First-principles data

Crystal & Space group & System & observed & Functional & Remark & Result \\
\hline
zincblende AlAs & F$\bar{4}$3m, no. 216 & [111] axis strained uniaxially by +0.5% & unstrained AlAs (F-43m): volume = 22.67 Å³/atom (diffraction) & GFN1-xTB (tight binding) & - & cell volume per atom 21.8 Å^3/atom \\
RbAgBr$_2$ & P4/mmm, no. 123 & - & - & DFT (PBEsol) & - & computed band-gap energy 1.00 eV \\
TaNbWC$_3$ & I4mm, no. 107 & - & - & revPBE & - & computed band-gap energy 0.00 eV \\
ScAlNAs & P3m1, no. 156 & - & - & DFT (PBEsol) & without LO-TO splitting & highest optical phonon frequency at Γ 646 cm^-1 \\